- SnSiC2 [P3m1]: DFT-PBEsol cell length a 3.322 Å, lattice constant c 10.94 Å
- ThSi2-type BaGe₂: DFT-PBEsol cell length a 4.732 Å, lattice constant c 14.64 Å, crystallographic density Dx 5.724 g/cm3, mean distance to the closest neighbouring atom 2.772 Å, shortest interatomic distance 2.462 Å; vs experimental value: a = 4.769, c = 14.737 Å, density 5.6 g/cm³ (alpha-ThSi2 type, high-pressure phase, measured density)
- MoN₅W₄ [P-6m2]: DFT-PBEsol cell length a 2.846 Å, lattice constant c 14.36 Å
- MoN₂Ta [P-3m1], carbon dopant on a nitrogen site, 25% C: DFT-r2SCAN cell length a 2.910 Å, lattice constant c 5.767 Å, mean dopant-site bond length (CN = 6) 2.206 Å, relative change in volume per atom 1.558 %
- rock-salt LuSe [Fm-3m]: DFT-PBE cell length a 5.638 Å, crystallographic density Dx 9.414 g/cm3, mean distance to the closest neighbouring atom 2.819 Å, mean nearest-neighbour (NN) distance of selenium for a coordination number of 6 2.819 Å; vs experimental value: a = 5.572 Å (NaCl type, 298 K)
- ZrTaTe4 [P-3m1], Sb substituting for Ta, 1 in 4: rev-vdW-DF2 cell length a 3.923 Å, lattice constant c 13.19 Å, mean dopant-site bond length (CN = 6) 2.962 Å, relative change in volume per atom 4.548 %
- tetragonal scheelite BiO₄V: DFT-PBEsol cell length a 5.112 Å, lattice constant c 11.57 Å, crystallographic density Dx 7.117 g/cm3, mean distance to the closest neighbouring atom 1.843 Å, shortest interatomic distance 1.728 Å; vs experimental value: a = 5.147, c = 11.722 Å (tetragonal scheelite type); BiO4V (pucherite, Pbcn): density 6.63 g/cm³ (calculated from unit cell, X-ray)
- PdSeTe [P3m1], bromine dopant on a selenium site (site 1 of 3), 1 in 12: PBE+D3(BJ) cell length a 3.920 Å, lattice constant c 14.70 Å, mean dopant-site bond length (CN = 3) 2.706 Å, relative change in volume per atom 0.874 %
- In₄SSe₃ [P3m1]: PBE+D3(BJ) cell length a 3.996 Å, lattice constant c 16.43 Å
- Cr2CoAl [F-43m]: DFT-PBE (remark: doubtful) cell length a 5.729 Å, crystallographic density Dx 6.710 g/cm3, mean distance to the closest neighbouring atom 2.481 Å, shortest interatomic distance 2.481 Å; vs experimental value: a = 5.784 Å (room-temperature XRD)
- F₆PtZn [R-3], manganese dopant on a zinc site, 1 in 4: DFT-PBEsol cell length a 5.045 Å, lattice constant c 13.78 Å, mean dopant-site bond length (CN = 6) 2.003 Å, relative change in volume per atom 2.086 %
- Ga₂In₂Se₃Te [P3m1], antimony dopant on a tellurium site, 1 in 4: PBE+D3(BJ) cell length a 3.976 Å, lattice constant c 16.51 Å, mean dopant-site bond length (CN = 3) 2.634 Å, relative change in volume per atom -0.901 %